Computed values

[DFT (PBE)] Ni₂GeSi (Pmn2₁, no. 31), -1% biaxial strain in the (010) plane: average DOS within approximately ±0.2 eV of the Fermi level = 0.309 states/eV per atom, strain energy = 1.959 meV/atom, avg. in-plane stress (+ = tension) = -2.035 GPa
[DFT (PBEsol)] NbRe₃ (P4/mmm, no. 123): average DOS within approximately ±0.2 eV of the Fermi level = 0.892 states/eV per atom, mean Fermi speed = 5.357 10⁵ m/s
[DFT (r2SCAN)] HfZr₂Nb₂N₅ (R3m, no. 160), at 12 GPa: average DOS within approximately ±0.2 eV of the Fermi level = 0.325 states/eV per atom
[DFT (PBE)] WC-type molybdenum monophosphide, -0.75% biaxial strain in the (0001) plane: average DOS within approximately ±0.2 eV of the Fermi level = 0.388 states/eV per atom, mean Fermi speed = 6.239 10⁵ m/s, strain energy = 2.040 meV/atom, avg. in-plane stress (+ = tension) = -2.877 GPa
[PW91] Hf₂AgCd (P4mm, no. 99), +1.5% biaxial strain in the (001) plane: average DOS within approximately ±0.2 eV of the Fermi level = 0.336 states/eV per atom, mean Fermi speed = 5.344 10⁵ m/s, strain energy = 2.756 meV/atom, avg. in-plane stress (+ = tension) = 1.328 GPa
[MS2] Li2MgHg (Fm-3m): average DOS within approximately ±0.2 eV of the Fermi level = 0.324 states/eV per atom, mean Fermi speed = 10.15 10⁵ m/s
[DFT (PBEsol)] MnB₂VO₆ (R3̄, no. 148), +3.38% shear strain between [11-20] and [1-100]: average DOS within approximately ±0.2 eV of the Fermi level = 0.428 states/eV per atom, spin polarization near the Fermi level = 100 %, maximum local spin moment = 4.104 μB, strain energy = 3.171 meV/atom, τ_shear = 3.386 GPa
[DFT (PBEsol)] SrCaW₂Se₆ (P4/mmm, no. 123) (remark: doubtful): average DOS within approximately ±0.2 eV of the Fermi level = 0.402 states/eV per atom
[DFT (PBEsol)] Co₃Cu (I4/mmm, no. 139): average DOS within approximately ±0.2 eV of the Fermi level = 1.300 states/eV per atom, mean Fermi speed = 2.454 10⁵ m/s, spin polarization near the Fermi level = -74.53 %, maximum local spin moment = 1.774 μB
[DFT (r2SCAN)] AlSn (P6₃/mmc, no. 194), on the lattice of GaSn: average DOS within approximately ±0.2 eV of the Fermi level = 0.443 states/eV per atom, mean Fermi speed = 10.82 10⁵ m/s
[MS2] Ge₂In₂Te₅ (P3̄m1, no. 164) (remark: doubtful): average DOS within approximately ±0.2 eV of the Fermi level = 0.168 states/eV per atom
[WC] Ni₂TlSe₂ (I4/mmm, no. 139): average DOS within approximately ±0.2 eV of the Fermi level = 0.977 states/eV per atom
[PBE+D3(BJ)] WReS₃Te (P3m1, no. 156), on the lattice of VReS3Te: average DOS within approximately ±0.2 eV of the Fermi level = 0.448 states/eV per atom, spin polarization near the Fermi level = 2.56 %, maximum local spin moment = 0.185 μB
[DFT (PBE)] YNbSe₆, freestanding sheet: average DOS within approximately ±0.2 eV of the Fermi level = 0.345 states/eV per atom
[DFT (r2SCAN)] Pb₃Si₅ (Amm2, no. 38), +1.2% shear strain between [001] and [010]: average DOS within approximately ±0.2 eV of the Fermi level = 0.178 states/eV per atom, strain energy = 0.365 meV/atom, τ_shear = 0.358 GPa
[DFT (PBEsol)] hcp Cd (P63/mmc), +1.5% uniaxial strain along [11-20]: average DOS within approximately ±0.2 eV of the Fermi level = 0.288 states/eV per atom, mean Fermi speed = 12.07 10⁵ m/s, strain energy = 0.805 meV/atom, σ (uniaxial, tension positive) = 0.996 GPa
[DFT (r2SCAN)] VTe₂ (vanadium(IV) telluride), freestanding sheet (remark: doubtful): average DOS within approximately ±0.2 eV of the Fermi level = 0.600 states/eV per atom, spin polarization near the Fermi level = 74.54 %
[r2SCAN+rVV10] Si3GeSn2 (Imm2): average DOS within approximately ±0.2 eV of the Fermi level = 0.037 states/eV per atom
[DFT (LDA)] Ru₂RhNiAl₄ (R3̄m, no. 166): average DOS within approximately ±0.2 eV of the Fermi level = 0.181 states/eV per atom
[DFT (r2SCAN)] WTiP2Cl2 (P-6m2): average DOS within approximately ±0.2 eV of the Fermi level = 0.701 states/eV per atom
[DFT (r2SCAN)] PtNi (Pmmn, no. 59): average DOS within approximately ±0.2 eV of the Fermi level = 1.099 states/eV per atom, spin polarization near the Fermi level = -72.44 %, maximum local spin moment = 0.894 μB; vs lab value: Ni0.5Pt0.5 (alloy, Fm-3m): ordered moment 0.28 μB (for Ni, magnetic diffuse neutron scattering)
[revPBE] HfTaCSi (R3m, no. 160): average DOS within approximately ±0.2 eV of the Fermi level = 0.599 states/eV per atom, mean Fermi speed = 4.299 10⁵ m/s
[rev-vdW-DF2] AlTiGeN (P6̄m2, no. 187), -3% biaxial strain in the (0001) plane (remark: doubtful: the k-mesh, or the interpolation on it, may be too coarse): average DOS within approximately ±0.2 eV of the Fermi level = 0.326 states/eV per atom
[vdW-DF-cx] RhPtPb₄ (I422, no. 97): average DOS within approximately ±0.2 eV of the Fermi level = 0.567 states/eV per atom